orthorhombic TaURbO₆ [Imma, no. 74] by r²SCAN shifted to the HSE06 gap + spin-orbit coupling -> static refractive index n(0) 1.97, high-frequency dielectric constant 3.88, index of refraction n for 589 nm light 2.03, Δn (long-wavelength limit) 0.025, birefringence at 589 nm 0.029, νd 21
inverse spinel Ga₂CoO₄ [Imma, no. 74] by r²SCAN+U -> Curie-Weiss temperature θCW -39 K
tetragonal CuMnZr₆ [I4/mmm, no. 139] by r2SCAN -> main component Vzz of the EFG tensor at Mn 2.56 ×10²¹ V/m², EFG asymmetry parameter η at the Mn site 0.00, abs(CQ) for Mn 20.4 MHz, Mn NQR frequency ν_NQR (highest line) 6.12 MHz, main component Vzz of the EFG tensor at Cu -2.06 ×10²¹ V/m², EFG asymmetry parameter η at the Cu site 0.00
NiIrCuGa [Pmmm] by r2SCAN -> average Ni Bader charge 0.01 e, average Ir Bader charge -0.82 e, average Cu Bader charge 0.15 e, average Ga Bader charge 0.65 e
V3Rh4Pt [Pmma] by r2SCAN -> formation energy from the elements -0.43 eV per atom
β-B₆O by r2SCAN -> volume 7.3 A^3/atom [experiment: B6O (R-3m): volume = 7.34 Å³/atom (diffraction)]
tetragonal ordered FeTe₀.₅Se₀.₅ [P4mm, no. 99] by r²SCAN+rVV10 -> Fe spin moment magnitude (with SOC) 3.07 μB
orthorhombic Ga₂GeV₁₂S₂₄ [Imm2, no. 44] by r²SCAN shifted to the HSE06 gap -> static refractive index n(0) 3.33, high-frequency dielectric constant 11.1, index of refraction n for 589 nm light 3.75, Δn (long-wavelength limit) 0.045, birefringence at 589 nm 0.493, threshold energy for direct absorption of 1 per micrometer 1.28 eV
monoclinic ScK₃Br₆ [P2₁/c, no. 14] by r²SCAN+rVV10 -> mh* (⊥ ab plane) 7.1 m_e, mh* (∥ a) 24 m_e, hole effective mass along the b axis 24 m_e
monoclinic C₁₆H₁₄N₂O [P2₁/m, no. 11] by r²SCAN+rVV10 -> main component Vzz of the EFG tensor at O -14.7 ×10²¹ V/m², EFG asymmetry parameter η at the O site 0.07, abs(CQ) for O 9.09 MHz, O NQR frequency ν_NQR (highest line) 2.72 MHz
orthorhombic CaLiBO₃ [Pbca, no. 61] by r2SCAN -> second-order elastic constant C11 170 GPa, second-order elastic constant C12 50.9 GPa, second-order elastic constant C13 50.0 GPa, second-order elastic constant C22 221 GPa, second-order elastic constant C23 64.9 GPa, second-order elastic constant C33 129 GPa
cubic AuRuNb₆ [Pm3̄, no. 200] by r2SCAN -> NN Nb–Nb separation 2.54 Å, nearest-neighbour bond length d(Nb–Ru) 2.88 Å, nearest-neighbour bond length d(Nb–Au) 2.91 Å